Formula  Space group  Case  Theory  Remark  Volume [Å³ per atom]  experiment
tetragonal ordered Hf0.25Zr0.25Ti0.5O2  I-4, #82  -  optB88-vdW  -  11  -
YTaO4  Cmmm  -  WC  -  13  YTaO4 (P2/c): volume 12.22 Å³/atom (diffraction)
orthorhombic VNbO4  Cmmm, #65  (001) plane strained biaxially by +3.6%  PBEsol  -  11  -
tetradymite-type Sb2SeTe2  -  +3.6% uniaxial deformation along [0001]  PBE+D3(BJ)  -  30  unstrained Sb2SeTe2 (R-3m): volume 30.32 Å³/atom (302 K, diffraction)
hexagonal SrYMg4  P63mc, #186  -  PET-OMat-S (machine-learned potential)  -  28  -
tetragonal RbNaS  P4/nmm, #129  -  PET-MAD-S 1.6 (machine-learned potential)  -  28  volume 27.78 Å³/atom (diffraction)
rhombohedral ordered PbHf0.5Zr0.5O3  R3m, #160  -0.5% uniaxial deformation along [11-20]  MACE-MPA-0 (machine-learned potential)  -  15  -
Zr3N2O3  Cmc21  -1.5% biaxial strain in the (001) plane  r2SCAN  -  14  -
2H-CuAlO2  P63/mmc, #194  -  SevenNet-l3i5+D3(BJ) (machine-learned potential)  -  10  volume 9.99 Å³/atom (diffraction)
W2MoVS8  Pmm2  -2% biaxial strain in the (010) plane  PBE+D3(BJ)  -  17  -
Cd4P6ICl  C2  -1.6% biaxial strain in the (010) plane  CHGNet 0.3.0 (machine-learned potential)  -  24  -
orthorhombic HfWSi2  Pmmm, #47  at p = 3 GPa  r2SCAN  -  15  -
monoclinic TlVSi2O6  C2/c, #15  -  PBE+U  -  12  -
TaTiO4  Cmmm  -1.5% biaxial strain in the (100) plane  MACE-MPA-0 (machine-learned potential)  -  11  -
monoclinic Ga5AlN3Sb3  Pm, #6  (010) plane strained biaxially by +2%  MACE-MPA-0 (machine-learned potential)  -  24  -
AlGa3O6  Cm  +2% uniaxial strain along [001]  PET-MAD-S 1.6 (machine-learned potential)  -  10  -
CoMoSi4  Cmmm  -  PET-OMat-S (machine-learned potential)  -  13  -
hexagonal MnTe  P63/mmc, #194  -  SevenNet-0 (machine-learned potential)  doubtful: it relaxed to a cell whose proportions differ from the given one's by over 8%  23  MnTe (Fm-3m): volume 26.73 Å³/atom (diffraction)
trigonal SnSi2  P3m1, #156  (0001) plane strained biaxially by -3.6%  GFN1-xTB (tight binding)  -  24  -
graphite (C)  P63/mmc  -0.8% biaxial strain in the (0001) plane  GFN1-xTB (tight binding)  -  8  unstrained C (P63/mmc): volume 8.82 Å³/atom (diffraction)
2H-WSe2  -  +2% uniaxial deformation along [11-20]  CHGNet 0.3.0+D3(BJ) (machine-learned potential)  -  20  unstrained WSe2 (P63/mmc): volume 20.15 Å³/atom (diffraction)
tetragonal PbTiO3  P4mm, #99  (001) plane strained biaxially by +2%  PBE  -  14  unstrained PbTiO3 (P4mm): volume 12.62 Å³/atom (298 K, diffraction)
orthorhombic ordered Hf0.25Ti0.75Si  Pmmm, #47  -  SCAN  -  15  -
tetragonal ordered Mg0.5Zn0.5O  P4/mmm, #123  -  PBEsol  -  11  -